## CdI2-type ZrTe2
r2SCAN+rVV10 results
elastic shear modulus: 20.5 GPa
modulus of elasticity in tension: 49.2 GPa

## (110)-oriented orthorhombic YNiSn3 surface (space group Pbcm), nonmagnetic calculation
DFT-r2SCAN results
E_surf: 0.88 J/m^2

## orthorhombic YAlSi (space group Cmcm)
DFT-r2SCAN results
bulk modulus K: 94 GPa

## rhombohedral K6Li2MnW6O24·12H2O (space group R-3m)
r2SCAN+U+rVV10 results
atomic volume: 11.3 Å³ per atom

## hexagonal BaAu5 (space group P6/mmm)
DFT-r2SCAN results
atomic volume: 22.2 Å³ per atom
lab value: volume 21.23 Å³/atom (diffraction)

## HfCoSi3 (space group Cmmm)
DFT-r2SCAN results
bulk modulus K: 168 GPa

## (311)-oriented cubic Ti6PtIn surface (space group Fm-3m)
DFT-r2SCAN results
E_surf: 1.89 J/m^2

## orthorhombic Ho2Th (space group Immm)
DFT-r2SCAN results
atomic volume: 31.3 Å³ per atom

## NaNbS2 (space group P63/mmc)
DFT-r2SCAN results
total magnetic moment per atom: 0.00 μB/atom

## orthorhombic BaMg2S3 (space group Cmcm)
DFT-r2SCAN results
atomic volume: 26.3 Å³ per atom

## (310)-oriented tetragonal Fe2B surface (space group I4/mcm)
DFT-r2SCAN results
work function: 4.40 eV
lab value: Fe2B (I4/mcm): work function 3.3 eV

## rhombohedral Mg3Ga2Se6 (space group R3)
DFT-r2SCAN results
total magnetic moment per atom: 0.00 μB/atom